Within r2SCAN meta-GGA, cubic BAs (F-43m) is found to have an atomic volume of 13.7 A^3/atom. Experimentally, BAs (F-43m) has a volume of 13.63 Å³/atom (diffraction).
Within r2SCAN meta-GGA, chalcopyrite-type LiPN2 (at 20 GPa) is found to have an atomic volume of 8.3 A^3/atom. In the lab, LiPN2 (I-42d) at ambient pressure shows a volume of 9.31 Å³/atom (diffraction).
Within DFT-LDA, Li2CN2 (I4/mmm) (-1.5% biaxial strain in the (001) plane) is found to have an atomic volume of 10.8 A^3/atom. In the lab, unstrained Li2CN2 (I4/mmm) shows a volume of 11.78 Å³/atom (diffraction).
Within r2SCAN meta-GGA, SnCuLi2 (F-43m) is found to have an atomic volume of 15.4 A^3/atom. As measured, it has a volume of 15.49 Å³/atom (diffraction).
Within DFT-LDA, rock-salt LaSe (Fm-3m) is found to have an atomic volume of 26.9 A^3/atom. In the lab, it shows a volume of 27.82 Å³/atom (diffraction).
Ba2GeO4 (I4/mmm) was studied in PET-OMat-S (machine-learned potential), where its atomic volume equals 15.5 A^3/atom.
hexagonal close-packed Lu was studied in DFT (PBEsol), where its atomic volume equals 27.5 A^3/atom. In the lab, Lu (P63/mmc) shows a volume of 29.50 Å³/atom (diffraction).
Within DFT-LDA, TiSiCN (P4/mmm) is found to have an atomic volume of 9.0 A^3/atom.
Within DFT (PBEsol), LiI (Pm-3m) is found to have an atomic volume of 27.7 A^3/atom. In experiments on LiI (Fm-3m), the volume is 27.00 Å³/atom (diffraction).
Within DFT (PBEsol), Hf4CN3 (Pm-3m) is found to have an atomic volume of 11.6 A^3/atom.
Within PET-MAD-S 1.6 (machine-learned potential), CaF2-type CoSi2 (-0.75% uniaxial strain along [001]) is found to have an atomic volume of 12.4 A^3/atom. In experiments on unstrained CoSi2 (Fm-3m), the volume is 12.87 Å³/atom (diffraction).
Within DFT (PBEsol), rutile GeO2 (P42/mnm) (+3% biaxial strain in the (001) plane) is found to have an atomic volume of 9.8 A^3/atom. Experiment gives unstrained GeO2 (P42/mnm) a volume of 9.22 Å³/atom (diffraction).
Within DFT (PBEsol), InAgLi2 (F-43m) is found to have an atomic volume of 17.0 A^3/atom. Experimentally, InAgLi2 (F-43m) has a volume of 17.74 Å³/atom (diffraction).
Within PET-OMat-S (machine-learned potential), ZnSe (at 1 GPa) is found to have an atomic volume of 23.2 A^3/atom. Experimentally, ZnSe (F-43m) at ambient pressure has a volume of 22.55 Å³/atom (diffraction).
Within SCAN, AlPS4 (I-4) is found to have an atomic volume of 22.5 A^3/atom. In the lab, AlPS4 (P222) shows a volume of 23.99 Å³/atom (diffraction).
Heusler SnPd2Y was studied in optB88-vdW, where its atomic volume equals 20.0 A^3/atom. As measured, it has a volume of 18.96 Å³/atom (diffraction).